DFT results

HISS gives a (11-20)-oriented surface of Cd3Mg2Se3Te2 (R3m) (thickness t = 8.8 Å) a theoretical bandgap energy of 2.74 eV.
rSCAN predicts that nickel(II) orthosilicate (Fd-3m) has a largest on-site spin moment of 1.659 μB. Experiment gives Ni2SiO4 (Pnma) an ordered moment of 2.08 μB (for Ni, the larger of two sites' moments, at 2 K, by neutron diffraction, on a powder).
HSE06 predicts that Cr substituting for Y in rock-salt YN (Fm-3m) (1 in 16) has a ΔE_sub of 3.60 eV.
PBEsol gives Mn6InGa3Al2 (Cm) a mean density of states in a window of roughly ±0.4 eV centred on E_F of 0.558 states/eV per atom, a spin polarization around the Fermi energy of -35.37 %, a largest on-site spin moment of 2.501 μB and a mixing energy relative to Mn3Ga2Al and Mn3In2Al in the Cmmm structure of 21.18 meV/atom.
MEAM (force field) gives VNi3 (Pmmn) an arithmetic mean of the Voigt and Reuss shear moduli of 132.1 GPa, an E_VRH of 326.4 GPa, a VRH Poisson's ratio of 0.236, a v_L (polycrystal) of 6.965 km/s, a transverse sound velocity v_t of the polycrystalline aggregate of 4.095 km/s and an elastic Debye temperature θ_D of 590.8 K.
PBEsol+DMFT predicts that Au_Pd in PdSrF5 (C2/c) (doped with 25% gold) has a largest lasting magnetic moment of any d shell in the paramagnetic regime of 0.910 μB and a largest unscreened (instantaneous) d-shell local moment of 1.161 μB.
HSE06 predicts that a (11-20)-oriented surface of Pd3Mg2Sb (P-3m1) (thickness t = 4.5 Å) (remark: doubtful: it includes the strain energy of another functional's geometry) has a surface energy per unit area of 0.89 J/m².
PBEsol predicts that a (100)-oriented surface of Fe2NaSb2 (I4/mmm) (thickness t = 5.2 Å) has an E_vac − E_F of 3.41 eV.
HSE06 predicts that Pt_Pd (site 1 of 4) in Ag2Pd9Nb (P4/mmm) (1-in-18 replacement) has a ΔE_sub of -0.29 eV.
r2SCAN gives C_i[0] in Pd9Cr2Sb (P4/mmm) (24-atom supercell) a largest displacement of a host atom of 0.194 Å.
r2SCAN predicts that Zn_Ta in Ta2SrBa3O9 (P-3m1) (1-in-4 replacement) has a total spin magnetic moment of the cell of 3 μB and a largest on-site spin moment of 0.624 μB.
HSEsol predicts that ReRa2AgO6 (Fm-3m) has a theoretical bandgap energy of 2.13 eV.
SCAN+rVV10 predicts that AcAt3 (P6_3/m) has an effective mass of electrons of 0.73 m0.
PBEsol predicts that Sb_Hf in rock salt hafnium mononitride (Fm-3m) (1-in-27 replacement) has a mean density of states in a window of roughly ±0.4 eV centred on E_F of 0.284 states/eV per atom.
MACE-MPA-0 (machine-learned potential) predicts that MoZr2N3 (C2/m) (remark: without LO-TO splitting) has a highest-frequency Γ mode without LO–TO splitting of 517 cm-1.
HSE06 gives a (100)-oriented surface of SnScSr (P4/nmm) (thickness t = 7.2 Å) a mean density of states in a window of roughly ±0.2 eV centred on E_F of 1.025 states/eV per atom.